DFT results

As measured, BaPtSb (P-6m2) has a superconducting temperature of 1.64 K (by heat capacity, on single crystals). BaPtSb (barium platinum antimonide) (space group P-6m2) was studied in PBEsol+SOC, where its total e–ph coupling constant equals 0.87, its share of the total EPC constant due to the three lowest-frequency phonon branches equals 69 %, its superconducting critical temperature Tc equals 3.5 K, its anisotropic Tc equals 3.7 K, its superconducting transition temperature from the McMillan formula equals 3.7 K and its superconducting transition temperature from the Allen–Dynes formula equals 3.9 K.
Within r2SCAN, W2CoB2 (tungsten cobalt boride) (space group Immm) is found to have a total e–ph coupling constant of 0.34, a share of the total EPC constant due to the three lowest-frequency phonon branches of 24 %, a superconducting critical temperature Tc of 0.11 K, an anisotropic Tc of 0.24 K, a superconducting transition temperature from the McMillan formula of 0.13 K and a superconducting transition temperature from the Allen–Dynes formula of 0.13 K.
Within PBEsol+SOC, the W-Rh compound WRh3 (space group P63/mmc) is found to have a total e–ph coupling constant of 0.37, a share of the total EPC constant due to the three lowest-frequency phonon branches of 11 %, a superconducting critical temperature Tc of 0.22 K, an anisotropic Tc of 0.27 K, a superconducting transition temperature from the McMillan formula of 0.24 K and a superconducting transition temperature from the Allen–Dynes formula of 0.24 K.
the Ti-Ir-Pt-Zn compound TiIrPtZn (space group I-4m2) was studied in r2SCAN, where its total e–ph coupling constant equals 0.24, its share of the total EPC constant due to the three lowest-frequency phonon branches equals 39 %, its superconducting critical temperature Tc equals 0.00 K, its anisotropic Tc equals 0.00 K, its electronic specific heat coefficient γ including electron-phonon enhancement equals 3.8 mJ/(K² mol of formula units) and its spin-summed density of states at the Fermi energy equals 0.32 per eV per atom.
D019 MoIr3 was studied in PBEsol+SOC, where its total e–ph coupling constant equals 0.37, its share of the total EPC constant due to the three lowest-frequency phonon branches equals 11 %, its superconducting critical temperature Tc equals 0.18 K, its anisotropic Tc equals 0.19 K, its superconducting transition temperature from the McMillan formula equals 0.20 K and its superconducting transition temperature from the Allen–Dynes formula equals 0.20 K.
CsCl-type TaW was studied in PBEsol+SOC, where its total e–ph coupling constant equals 0.38, its share of the total EPC constant due to the three lowest-frequency phonon branches equals 62 %, its superconducting critical temperature Tc equals 0.19 K, its anisotropic Tc equals 0.26 K, its superconducting transition temperature from the McMillan formula equals 0.22 K and its superconducting transition temperature from the Allen–Dynes formula equals 0.23 K.
Within r2SCAN, BaGe (space group Cmcm) is found to have a total e–ph coupling constant of 0.18, a share of the total EPC constant due to the three lowest-frequency phonon branches of 24 %, a superconducting critical temperature Tc of 0.00 K, an anisotropic Tc of 0.00 K, an electronic specific heat coefficient γ including electron-phonon enhancement of 1.4 mJ/(K² mol of formula units) and a spin-summed density of states at the Fermi energy of 0.25 per eV per atom.
Within r2SCAN, ScNi4Si (scandium nickel silicide) (space group Cmmm) is found to have a total e–ph coupling constant of 0.30, a share of the total EPC constant due to the three lowest-frequency phonon branches of 24 %, a superconducting critical temperature Tc of 0.00 K, an anisotropic Tc of 0.00 K, an electronic specific heat coefficient γ including electron-phonon enhancement of 11 mJ/(K² mol of formula units) and a spin-summed density of states at the Fermi energy of 0.60 per eV per atom.
Within PBEsol+SOC, ZrGeSb (space group P4/nmm) is found to have a total e–ph coupling constant of 0.31, a share of the total EPC constant due to the three lowest-frequency phonon branches of 22 %, a superconducting critical temperature Tc of 0.00 K, an anisotropic Tc of 0.00 K, an electronic specific heat coefficient γ including electron-phonon enhancement of 3.1 mJ/(K² mol of formula units) and a spin-summed density of states at the Fermi energy of 0.34 per eV per atom.
Within PBEsol, FeCoB (space group Fmmm) is found to have a λep (minority spin) of 0.39 and a transport EPC parameter in the minority spin channel of 0.41.
NbNiAs2 (niobium nickel arsenide) (space group Pnma) was studied in r2SCAN, where its total e–ph coupling constant equals 0.30, its share of the total EPC constant due to the three lowest-frequency phonon branches equals 13 %, its superconducting critical temperature Tc equals 0.00 K, its anisotropic Tc equals 0.00 K, its electronic specific heat coefficient γ including electron-phonon enhancement equals 4.4 mJ/(K² mol of formula units) and its spin-summed density of states at the Fermi energy equals 0.36 per eV per atom.
Within r2SCAN, the Sc-Rh-Ir compound Sc4RhIr2 (space group R-3m) is found to have a total e–ph coupling constant of 0.28, a share of the total EPC constant due to the three lowest-frequency phonon branches of 31 %, a superconducting critical temperature Tc of 0.00 K, an anisotropic Tc of 0.00 K, an electronic specific heat coefficient γ including electron-phonon enhancement of 12 mJ/(K² mol of formula units) and a spin-summed density of states at the Fermi energy of 0.59 per eV per atom.